| compound | symmetry | case | functional | remark | computed minimum direct energy gap [eV] | expt. |
|---|---|---|---|---|---|---|
| ordered Mg0.8Zn0.2O (100) | C2/m | 8.6 Å thick layer | PBEsol | doubtful: the gap is so narrow that the bands may be crossed or inverted | 0.116 | - |
| Ca4SiGe | P4/mmm | - | PBEsol | - | 0.452 | - |
| rutile tin(IV) oxide (110) | - | 16.8 Å thick layer | HSE06@PBE | - | 2.299 | bulk SnO2 (rutile, P42/mnm): band gap = 3.5 eV |
| GaSe | P-6m2 | sheet, 3 layers | PBE0@PBE | - | 2.589 | bulk GaSe (2H epsilon layered hexagonal, P-6m2): smallest direct gap = 2.02 eV (300 K, optical absorption) |
| zinc-blende InP | F-43m | (110) surface, 4.2 Å film | HSE06@PBE | - | 2.473 | bulk InP (cubic (-43m), F-43m): band gap = 1.35 eV |
| α-anhydrous cadmium sulfate | - | - | HSE06@PBE | - | 5.098 | - |
| rhombohedral bismuth(III) iodide | - | - | HSE06@PBE | - | 2.987 | smallest direct gap = 1.96 eV (single crystal, spectroscopic ellipsometry) |
| cotunnite (plumbous chloride) | - | (010) slab, 9.0 Å thick layer | HSE06@PBE | - | 4.544 | bulk PbCl2 (orthorhombic, Pnma): band gap = 4.86 eV (5 K, from n=1 and n=2 excitons, assumed hydrogenic, exciton series) |
| zinc blende gallium monophosphide (110) | F-43m | 7.7 Å thick layer | PBEsol | - | 1.717 | bulk GaP (F-43m): smallest direct gap = 2.74 eV (approximate) |
| AlTaO4 (aluminum orthotantalate) | Pbcn | (010) slab, 11.3 Å thick layer | HSE06@PBE | - | 5.406 | - |
| InGaNAs (11-20) | P3m1 | 5.6 Å thick layer | PBE | - | 0.679 | - |
| GaAl2P3 (010) | Imm2 | 17.4 Å thick layer | PW91 | - | 1.703 | - |